Computed values

According to DD-PBE0, CaCd₂Rb₂Te₄ in C2/m, no. 12 has a theoretical band gap E_g of 2.42 eV. At the DD-r2SCANH level, Be₄CsP₃ in P4/mmm, no. 123 ([100] axis strained uniaxially by +2%) shows a theoretical band gap E_g of 1.63 eV. According to HSE06+D3(BJ), HfSnS2Se2 in Cm (-4.5% uniaxial strain along [001]) (remark: doubtful) has a theoretical band gap E_g of 0.60 eV. At the HISS level, Ba₂GeO₄ in I4/mmm, no. 139 ([001] axis strained uniaxially by -1%) shows a theoretical band gap E_g of 5.36 eV. According to rVV10, AsS₃Sn in R3̄, no. 148 has a theoretical band gap E_g of 0.51 eV. At the CAM-B3LYP level, beta-GaSe in P63/mmc (-0.75% uniaxial strain along [1-100]) shows a theoretical band gap E_g of 4.44 eV. In the lab, unstrained GaSe (P63/mmc) shows a band gap of 2.01 eV (295 K, photoluminescence peak). At the HSE06 level, Ba₂CaS₃ in Immm, no. 71 (keeping the Ba₂SrS₃ lattice) shows a theoretical band gap E_g of 3.17 eV. According to HSE06, CsKNa2Te2 in P4mm (+2.4% biaxial strain in the (110) plane, other dimensions held) has a theoretical band gap E_g of 2.52 eV. At the rVV10 level, SrCa2SiCl2 in Immm (on the lattice of SrPb2SiCl2) shows a theoretical band gap E_g of 0.00 eV. According to AM05, CaO₈TeZr₂ in Cmmm, no. 65 ((001) in-plane biaxial strain of +1.5%) has a theoretical band gap E_g of 2.10 eV. At the mBJ level, AlBGa₂N₄ in P4̄2m, no. 111 (under +1.5% shear between [100] and [001]) shows a theoretical band gap E_g of 3.90 eV. At the HSE06 level, As₃AuO₈ in C2/m, no. 12 shows a theoretical band gap E_g of 2.16 eV. At the r²SCAN level, Al₂Cu₂O₃S in Pm, no. 6 shows a theoretical band gap E_g of 0.42 eV. According to HSE06, AgAl₆MgZn₄ in C2/m, no. 12 has a theoretical band gap E_g of 0.00 eV. According to PBEsol, Nb2MoZn in P4/mmm (-2.25% uniaxial strain along [110], other dimensions held) has a theoretical band gap E_g of 0.00 eV. According to optPBE-vdW, HfV2O4 in Imma has a theoretical band gap E_g of 0.95 eV.